Formula; Symmetry; Case; Method; Result; measured
Al1 In1 Pt1; No. 216; -; PBEsol; cell length a 6.156 Å; -
ordered Ga0.6Al0.4P; No. 160; -; PBEsol; "cell length a 3.855 Å; lattice parameter c 47.19 Å; ρ_calc 3.429 g/cm3; mean NN distance 2.358 Å; shortest nearest-neighbor distance 2.353 Å"; -
Bi1 Lu1 Sb1 Sc1; No. 160; -; PBE; "cell length a 4.283 Å; lattice parameter c 21.02 Å; ρ_calc 8.215 g/cm3; mean NN distance 2.998 Å; shortest nearest-neighbor distance 2.967 Å"; -
Be2 Ca1 Ge2; No. 67; point defect Ni_Be (4-fold site), 1-in-12 replacement; PBE; "cell length a 5.696 Å; unit cell dimension b 5.698 Å; lattice parameter c 9.964 Å; average of the 4 shortest interatomic distances from the doping site 2.414 Å; relative change in volume per atom 0.108 %"; -
Al3 Ga2 In1 N6; No. 156; point defect Si_Ga (site 1 of 2), x_Si = 25%; PBEsol; "cell length a 3.160 Å; lattice parameter c 16.34 Å; average of the 4 shortest interatomic distances from the doping site 1.846 Å; relative change in volume per atom 1.925 %"; -
wurtzite copper iodide; No. 186; -; PBEsol; "cell length a 4.212 Å; lattice parameter c 6.937 Å; ρ_calc 5.935 g/cm3; mean NN distance 2.584 Å; shortest nearest-neighbor distance 2.584 Å"; "a = 4.31 Å (wurtzite, 298 K); CuI (marshite, F-43m): density = 5.62 g/cm³ (298 K)"
Ni2 Pt1 Si3; No. 115; -; LDA; "cell length a 3.757 Å; lattice parameter c 5.657 Å; ρ_calc 8.252 g/cm3; mean NN distance 2.318 Å; average distance between Pt and its 10 nearest neighbours 2.617 Å"; -
Co1 Ir2; No. 71; -; PBEsol; "cell length a 2.666 Å; unit cell dimension b 3.674 Å; lattice parameter c 7.855 Å; ρ_calc 19.14 g/cm3; mean NN distance 2.588 Å; shortest nearest-neighbor distance 2.578 Å"; -
chalcopyrite copper aluminum telluride; -; point defect Si_Al, 1-in-8 replacement; PBEsol; "cell length a 6.010 Å; lattice parameter c 11.93 Å; average of the 4 shortest interatomic distances from the doping site 2.680 Å; relative change in volume per atom 0.234 %"; -
Mn4N; Pm-3m; -; PBEsol; cell length a 3.685 Å; a = 3.857 Å (298 K)
Al1 Ru1; -; (110) surface slab, approximately 8 Å thick; LDA; "cell length a 2.956 Å; unit cell dimension b 4.180 Å; mean NN distance 2.545 Å; thickness between the outermost atoms 6.264 Å"; -
ordered W0.25Mo0.75; No. 71; point defect Ta_Mo (next to 6 Mo and 2 W), x_Ta = 3.7%; PBEsol; "cell length a 3.140 Å; unit cell dimension b 4.444 Å; lattice parameter c 8.886 Å; average of the 8 shortest interatomic distances from the doping site 2.740 Å; relative change in volume per atom 0.368 %"; -
ETO (EuTiO3); No. 221; -; PBEsol; "cell length a 3.879 Å; ρ_calc 7.052 g/cm3; mean NN distance 2.100 Å; average distance between Eu and its 12 nearest neighbours 2.743 Å"; a = 3.905 Å (cubic perovskite, 300 K, synchrotron powder x-ray diffraction), density = 6.952 g/cm³ (perovskite type, X-ray cell volume)
ordered In0.5Sc0.5N; No. 8; point defect Ge_N (site 2 of 6), 1-in-18 replacement; PBEsol; "cell length a 12.70 Å; unit cell dimension b 3.547 Å; lattice parameter c 8.331 Å; average of the 4 shortest interatomic distances from the doping site 2.524 Å; relative change in volume per atom 3.535 %"; -
ordered SnS1.25Se0.75; No. 160; point defect Bi_Sn (next to 3 S and 3 Se), 1-in-8 replacement; r²SCAN; "cell length a 7.498 Å; lattice parameter c 18.89 Å; average of the 6 shortest interatomic distances from the doping site 2.798 Å; relative change in volume per atom 2.009 %"; -
Cd1 Ir1 O6 Sr3; No. 167; -; LDA; "cell length a 9.409 Å; lattice parameter c 11.58 Å; ρ_calc 7.446 g/cm3; mean NN distance 2.160 Å; average distance between Cd and its 6 nearest neighbours 2.305 Å"; a = 9.657 Å (powder)
Al1 In1 S3; No. 155; point defect Ge_Al, 1-in-6 replacement; PBEsol; "cell length a 6.338 Å; lattice parameter c 16.97 Å; average of the 6 shortest interatomic distances from the doping site 2.537 Å; relative change in volume per atom 1.259 %"; -
rhombohedral Bi; R-3m; -; PBE; "cell length a 4.583 Å; lattice parameter c 12.16 Å"; a = 4.546, c = 11.862 Å (rhombohedral, 298 K)
Na3As-type lithium phosphide; -; -; PBE; "cell length a 4.246 Å; lattice parameter c 7.583 Å; ρ_calc 1.453 g/cm3; mean NN distance 2.485 Å; shortest nearest-neighbor distance 2.451 Å"; a = 4.273, c = 7.594 Å (Na3As type), density = 1.43 g/cm³ (Na3As type, 298 K)
Ta2Si; Fm-3m; -; PBE; cell length a 6.049 Å; -
Mo2RuCo; P4/mmm; -; PBEsol; "cell length a 2.682 Å; lattice parameter c 7.477 Å"; -
ordered Ge0.2Si0.8; No. 166; point defect Mg_Si (site 4 of 4), x_Mg = 4.17%; PBEsol; "cell length a 3.906 Å; lattice parameter c 47.52 Å; average of the 4 shortest interatomic distances from the doping site 2.552 Å; relative change in volume per atom 1.903 %"; -
ordered Cs0.25Rb0.75; No. 225; -; PBEsol; cell length a 11.33 Å; -
As1 Br1 Sb4 Te4; -; point defect Mg_Sb (site 4 of 4) in a sheet, x_Mg = 25%; PBEsol; "cell length a 4.084 Å; unit cell dimension b 7.282 Å; thickness between the outermost atoms 7.336 Å; average of the 6 shortest interatomic distances from the doping site 2.992 Å; per-atom area change ΔA/A0 -1.002 %"; -